First-principles data

[r²SCAN] CaMgMo2N6 (P1), +2% biaxial strain in the (010) plane: V/N = 14.3 Å3/atom
[PBEsol] Lu6ZnAl5 (Cmmm): V/N = 20.8 Å3/atom
[r²SCAN] ordered YTe₀.₅S₀.₅ (R3̄m): V/N = 25.1 Å3/atom
[PET-OMat-S (machine-learned potential)] NdPd2Pb2 (I4/mmm) (remark: not the ground state): V/N = 25.0 Å3/atom
[r²SCAN] KReF₆ (potassium rhenium fluoride) (Fm3̄m): V/N = 23.0 Å3/atom
[r²SCAN] In3AlO6 (Cmc21): V/N = 12.0 Å3/atom
[r²SCAN] intermetallic PtRh₃Cu₂Al₁₀ (Amm2): V/N = 13.9 Å3/atom
[r²SCAN] In2Zr2Se3S3 (Pm), +3% biaxial strain in the (001) plane: V/N = 26.1 Å3/atom
[r²SCAN] In₆AlPSb₆ (Imm2): V/N = 32.8 Å3/atom
[r²SCAN] K6GaBAs4 (C2): V/N = 34.2 Å3/atom
[r²SCAN] Ca₇Bi₃O₂ (calcium bismuth oxide) (I4/mmm): V/N = 25.2 Å3/atom
[HSE06] CaCuAsF (P4/nmm), +0.5% [100] uniaxial strain: V/N = 16.7 Å3/atom
[HSE03] intermetallic Ti₄IrNi₃ (R3̄m), (0001) in-plane biaxial strain of +0.8%: V/N = 13.8 Å3/atom
[HSE06] Ti₂CrCN₂ (Fmm2), P = 4 GPa: V/N = 9.2 Å3/atom
[rev-vdW-DF2] Pt5S8Se2 (P-3m1), at 0.5 GPa: V/N = 18.3 Å3/atom
[r²SCAN] intermetallic Nb₈Re (I4/mmm), P = 12 GPa: V/N = 16.6 Å3/atom
[r2SCAN+rVV10] MgMoO4 (C2/c): V/N = 11.6 Å3/atom [measured: MgMoO4 (C2/m): volume 13.23 Å³/atom (293 K, diffraction)]
[MACE-MPA-0+D3(BJ) (machine-learned potential)] SrLu₂HfO₆ (strontium lutetium hafnium oxide) (R3̄): V/N = 14.8 Å3/atom
[r²SCAN] BiMoN₂ (bismuth molybdenum nitride) (R3̄m): V/N = 13.9 Å3/atom
[PET-OMat-S (machine-learned potential)] PbGeSi₄N₈ (I4̄): V/N = 11.2 Å3/atom
[r²SCAN] Cd₄Mg₃S₂Se₅ (R3m), (112̄0) in-plane biaxial strain of +2.4%: V/N = 21.8 Å3/atom
[rVV10] C₁₄H₈O₂ (P2₁/c): V/N = 9.4 Å3/atom [measured: volume 9.75 Å³/atom (162 K, diffraction)]
[r2SCAN+rVV10] iron(III) oxide bromide (P2/c): V/N = 17.8 Å3/atom
[SCAN+rVV10] intermetallic ZrMnPt₂ (P4/mmm): V/N = 15.5 Å3/atom